DFT-PBEsol predicts that BaRuNiGe2 [I-4m2] has an average volume per atom of 19.9 Å3/atom.

vdW-DF3-opt2 gives TaTiSb [#139] a computed electronic band gap of 0.00 eV.

SevenNet-l3i5 (machine-learned potential) predicts that MnTl12 [Im-3] (remark: without LO-TO splitting) has a top zone-centre optical mode of 56 cm-1.

DFT-PBEsol gives CrVO4-type GaPO4 [Cmcm] an average volume per atom of 10.4 Å3/atom. In experiments on GaPO4 (P3121), the volume is 12.60 Å³/atom (173 K, diffraction).